TaZrC2 (Pmm2, #25), -0.5% biaxial strain in the (010) plane
functional: MACE-MPA-0 (machine-learned potential)
elastic strain energy: 0.884 meV per atom
avg. in-plane stress (+ = tension): -2.285 GPa

VGaS4 (Cmmm, #65)
functional: PET-OMAD-S (machine-learned potential)
remark: without LO-TO splitting
highest-frequency Γ mode without LO–TO splitting: 393 cm⁻¹

cubic TaBiBa2O6 (Fm-3m, #225), +2% uniaxial strain along [001]
functional: DFT-PBEsol
theoretical lowest direct band-gap energy E_dir: 2.559 eV
measured: TaBiBa2O6 (R-3): band gap 3.2 eV (film, 40 nm, optical absorption)

β-Ge3N4 (P63/m), -0.8% uniaxial strain along [0001]
functional: HSE06@PBE
theoretical lowest direct band-gap energy E_dir: 3.281 eV

6H-zinc sulfide
functional: SevenNet-l3i5+D3(BJ) (machine-learned potential)
cell volume per atom: 19.5 Å³ per atom
measured: ZnS (16-layer polytype, P63mc): volume 19.78 Å³/atom (diffraction)

AlB2N3 (R-3c, #167)
functional: rev-vdW-DF2
remark: without LO-TO splitting
highest-frequency Γ mode without LO–TO splitting: 1181 cm⁻¹

PbHfSr2O6 (Fm-3m, #225), at 3 GPa
functional: optB88-vdW
hole effective mass m_h* harmonically averaged over directions: 1.270 m_e

In2B3N5 (Imm2, #44)
functional: PET-OMAD-S (machine-learned potential)
ΔH_f: -0.35 eV/atom